Calculations on a nitrogen atom occupying a selenium lattice site (NSe) in SeTeZr in P3̄m1 (1 of 8 replaced) with PBE+D3(BJ) yield an a of 3.785 angstrom, a lattice constant c of 12.60 angstrom, a mean distance between the dopant and its 3 nearest neighbours of 2.071 angstrom and a relative change in volume per atom of -1.627 %.

With PBE, we obtain for a neutral missing aluminum atom (VAl) in gallium aluminum nitride (Ga₂AlN₃) in P3m1 (24-atom simulation cell) (remark: doubtful) a calculated maximum bandgap in the neighbourhood of the Fermi energy of 0.964 eV. When Ga2AlN3 (alloy, P63mc) is measured, the band gap is 4.09 eV (film, photoluminescence peak).

With MACE-MPA-0 (machine-learned potential), we obtain for Mn substituting for Ni (site 5 of 5) in Pt3Ni5Si8 in Pm (1 in 10) a substitution energy of 0.3 eV.

Calculations on a (010)-oriented surface of Al₂In₂N₃P in Cm (film 8.8 angstroms in thickness) with PBE+D3(BJ) yield a calculated minimum vertical band gap of 0.911 eV.